Calculated properties

Crystal; Space group; Case; Theory; Calculated smallest direct gap [eV]; observed
InSiS3; P-31m; 2D sheet, 1 layer; HSE06+D3; 3.063; -
α-AgVO3(001) surface; -; 7.9 Å film; LDA+U; 1.790; -
Zn2GaNO2(100) surface; Cmc21; 14.4 Å film; HSE06; 2.770; -
BeZn4S3Te2; R3m; -; HSE06; 1.382; -
GaBP2(11-20) surface; P3m1; 7.0 Å film; HSE06; 2.010; -
KZnP(11-20) surface; P63/mmc; 6.1 Å film; HSE06; 1.779; -
perite PbBiO2Cl(110) surface; -; 5.1 Å film; HSEsol; 3.860; PbBiO2Cl (Cmcm): optical gap = 2.45 eV (at an unstated temperature, by diffuse reflectance, on a powder)
Ba4PI5; C2/m; (100) surface, 10.1 Å film; HSE12s; 2.493; -